How well do first-principles methods describe NaC2H3N4·2H2O (Pnma)?

Volume. Calculations give 8.65 Å³/atom with r²SCAN+rVV10. Measurements give 9.27 Å³/atom (293 K, diffraction).